First-principles data

According to optB88-vdW, GdAgGe (space group P-62m) has a spin moment of Gd of 6.94 μB.
According to RPBE, Ba2GdNbO6 double perovskite (space group I4/m, no. 87) has a spin moment of Gd of 6.79 μB.
According to PBEsol, GdB6 (space group Pm-3m, no. 221) has a spin moment of Gd of 6.78 μB. In the lab, GdB6 (Pm-3m) shows an ordered moment of 6.9 μB (for Gd, neutron diffraction).
According to LAK, rock salt GdN has a spin moment of Gd of 6.97 μB. In experiments on GdN (Fm-3m), the ordered moment is 7 μB (film, 79.4 nm, for Gd, SQUID saturation magnetisation).
According to r2SCAN+rVV10, Ca4GdO(BO3)3 (space group Cm, no. 8) has a spin moment of Gd of 6.84 μB.
According to r2SCAN+D3, GdC2 (space group I4/mmm, no. 139) has a spin moment of Gd of 6.93 μB.
According to optB86b-vdW, GdSi (space group Pnma) has a spin moment of Gd of 7.03 μB.
According to RPBE, GdAlO3 perovskite (space group Pnma) has a spin moment of Gd of 6.81 μB. Measurements on it find an ordered moment of 6.1 μB (for Gd, below 0.83 of the Néel temperature, neutron diffraction).
At the r2SCAN0 level, C15 GdFe2 (space group Fd-3m) shows a spin moment of Gd of 7.87 μB and a spin moment of Fe of 3.17 μB.
According to PBE0, GdRu2 (space group P63/mmc, no. 194) has a spin moment of Gd of 7.26 μB and a spin moment of Ru of 1.06 μB.
At the rev-vdW-DF2 level, CsGdZnTe3 (space group Cmcm) shows a spin moment of Gd of 6.89 μB.
At the LAK level, GdAg2 (space group I4/mmm, no. 139) shows a spin moment of Gd of 7.18 μB.